Formula & Symmetry & System & Method & Remark & Result & measured \\
\hline
cesium manganese bromide (CsMnBr3) & P63/mmc, No. 194 & - & rev-vdW-DF2 & - & ΔHf -1.28 eV atom⁻¹ & - \\
skutterudite iridium triantimonide & - & - & r²SCAN+rVV10 & - & cell parameter a 9.294 angstrom & a = 9.253 Å (skutterudite, 298 K) \\
cementite-type Pd3Si & - & - & PBE+D3 & - & V/N 14.3 Å3/atom & - \\
orthorhombic germanium selenide & - & on the r2SCAN+rVV10 structure & an optimally tuned hybrid with spin-orbit coupling & - & calculated minimum vertical gap between the valence and conduction bands 1.37 eV & smallest direct gap = 1.15 eV (single crystal, room-temperature absorption) \\
argyrodite-type Ag8SiS6 & Pna21, No. 33 & - & r²SCAN & it relaxed far from the starting structure & cohesive energy E_coh 3.32 eV atom⁻¹ & - \\
PdCs2Se8 & I41/acd, No. 142 & on the r2SCAN+rVV10 structure & DD-RSH-CAM with r²SCAN's spin-orbit coupling & - & calculated energy gap 2.59 eV & - \\
NaCl-type sodium bromide & - & - & HSE06 & - & maximum Gamma-point phonon wavenumber with the LO-TO correction 201 1/cm; zone-center LO phonon frequency 201 1/cm & zone-centre LO phonon = 209 cm⁻¹ (infrared reflectivity oscillator fit) \\
Li2O & Fm-3m & - & HSE06 & - & polycrystalline shear modulus G 75.4 GPa; effective isotropic Young modulus Y 176 GPa; isotropic Poisson's ratio 0.168; second-order elastic constant C11 220 GPa; second-order elastic constant C12 22.5 GPa; second-order elastic constant C13 22.5 GPa & Young's modulus = 140 GPa (ceramic), C11 = 202 GPa (300 K, inelastic neutron scattering), C12 = 21.5 GPa (300 K, inelastic neutron scattering) \\
laurite (ruthenium disulfide) & - & - & rVV10 & - & cell parameter a 5.719 angstrom & a = 5.58 Å (pyrite) \\
cubic spinel cadmium chromite & - & - & r²SCAN+U & - & V/N 11.5 Å3/atom & volume = 11.34 Å³/atom (diffraction) \\
bismuth oxyselenide (Bi2O2Se) & I4/mmm, No. 139 & on the r2SCAN structure & LC-ωPBE & - & calculated minimum vertical gap between the valence and conduction bands 6.49 eV & - \\
chalcopyrite zinc tin phosphide & I-42d, No. 122 & - & MS2 & - & cell parameter a 5.660 angstrom; unit-cell parameter c 11.360 angstrom & a = 5.65, c = 11.3 Å (chalcopyrite, 298 K) \\